Calculated properties

| formula | space group | system | measured | theory | remark | result |
|---|---|---|---|---|---|---|
| wurtzite AlN | - | +1.5% biaxial strain in the (0001) plane | unstrained AlN (wurtzite, P63mc): band gap = 6.2 eV (298 K) | LAK | - | theoretical smallest direct gap 5.027 eV |
| CuAu-ordered GaSb0.5As0.5 | #115 | -0.8% biaxial strain in the (110) plane | - | LDA | - | lowest zone-center optical phonon frequency (negative if imaginary) 59.71 cm⁻¹ |
| Co2Ni3Si10 | Immm | +2.4% uniaxial strain along [010], other dimensions held | - | PBEsol | doubtful | ΔE vs. the undeformed cell 5.569 meV/atom |
| VSn2 | #181 | +1.2% uniaxial strain along [0001] | unstrained VSn2 (Fddd): volume = 20.24 Å³/atom (diffraction) | PET-OMat-S (machine-learned potential) | - | cell volume per atom 20 A^3/atom |
| TiO2 | #62 | - | TiO2 (anatase, I41/amd): band gap = 3.14 eV (powder, single-beam photoacoustic spectroscopy) | GW (G0W0 from PBEsol) | - | theoretical band gap 5.1 eV |
| CuO | #131 | - | CuO (monoclinic (tenorite), C2/c): highest zone-centre phonon = 625 cm⁻¹ (powder, 300 K, Raman spectroscopy) | PBEsol | doubtful; without LO-TO splitting | highest-frequency Γ mode without LO–TO splitting 538 cm⁻¹ |
| PbSiAs2 | R3m | on the lattice of PbSiSb2 | - | PBEsol | - | mean nearest-neighbor separation 2.628 Å; average distance from the As site to its first coordination shell 2.715 Å |
| MgZn3S2Se2 | #156 | at 4 GPa | - | HSE06@PBE | - | theoretical band gap 3.1 eV |
| MgZn4O5 | R-3m | -1.5% biaxial strain in the (0001) plane | Zn0.8Mg0.2O (alloy, wurtzite, P63mc): optical gap = 3.75 eV (film, 300 K, nominal composition, Mg fraction 0.1725 by EDX, Tauc plot of absorption) | r2SCAN+D3(BJ) | - | theoretical band gap 2.1 eV |
| Tl | #194 | - | shear modulus = 2.67 GPa, Young's modulus = 7.94 GPa (hcp), C11 = 40.83 GPa (alpha, hcp, single crystal, 295 K, adiabatic), C12 = 35.4 GPa (single crystal, 300 K, ultrasonic pulse-echo) | PBE | - | N(E) within ~0.2 eV of E_F 0.462 states/eV per atom; average electron speed at the Fermi level 10.54 10⁵ m/s; Hill-averaged shear modulus G_H 5.26 GPa; VRH Young's modulus 14.83 GPa; elastic stiffness constant C11 29.66 GPa; elastic stiffness constant C12 25.22 GPa |
| MgZnO2 | R3m | +2.4% biaxial strain in the (0001) plane, other dimensions held | - | PBEsol | without LO-TO splitting | highest-frequency Γ mode without LO–TO splitting 513 cm⁻¹ |
| Nb2WCN2 | #156 | -1.6% uniaxial strain along [0001] | - | SevenNet-0 (machine-learned potential) | - | cell volume per atom 11 A^3/atom |
| rock-salt ZrC | Fm-3m | +1.6% biaxial strain in the (110) plane | unstrained ZrC (Fm-3m): density = 6.44 g/cm³ (given as specific gravity) | r2SCAN | - | density ρ 6.394 g/cm3; mean nearest-neighbor separation 2.367 Å; minimum first-shell distance around C 2.367 Å; d_max from C to its first coordination shell 2.394 Å; out-of-plane strain normal to (110) -0.765 % |
| AlAsS2Se2 | #81 | +2% uniaxial strain along [110], other dimensions held | - | PBE+D3(BJ) | - | ΔE vs. the undeformed cell 0.877 meV/atom; uniaxial stress (tension positive) 0.615 GPa |
| YIn2AlO6 | #146 | +1.6% uniaxial strain along [0001], other dimensions held | - | PBEsol | - | electron effective mass 0.30 m0 |
| spinel CdIn2Se4 | Fd-3m | - | - | PBE | - | cell volume per atom 27 A^3/atom |